First-principles data

Task: estimate the r2SCANh result for EuTiO₃ (Pm3̄m).
Answer: stiffness matrix element C33 373 GPa, stiffness matrix element C44 117 GPa and stiffness matrix element C66 117 GPa
When it is measured, the C44 is 116.3 GPa (cubic perovskite, single crystal, 288 K, resonant ultrasound spectroscopy).

Task: estimate the revTPSS result for K₂Cd(CN)₄ (Fd3̄m).
Answer: stiffness matrix element C33 19.1 GPa, stiffness matrix element C44 3.0 GPa and stiffness matrix element C66 3.0 GPa

Task: estimate the DFT-r2SCAN result for hcp Tb (P6₃/mmc).
Answer: stiffness matrix element C33 83.0 GPa, stiffness matrix element C44 25.4 GPa and stiffness matrix element C66 26.8 GPa
In experiments on it, the C33 is 72.25 GPa (single crystal, 295 K, ultrasonic pulse superposition) and the C44 is 21.8 GPa (single crystal).

Q: What does DFT (LDA) give for PbHfO₃ (Pbam)?
A: The stiffness matrix element C33 is 274 GPa, the stiffness matrix element C44 is 74.4 GPa and the stiffness matrix element C66 is 89.8 GPa.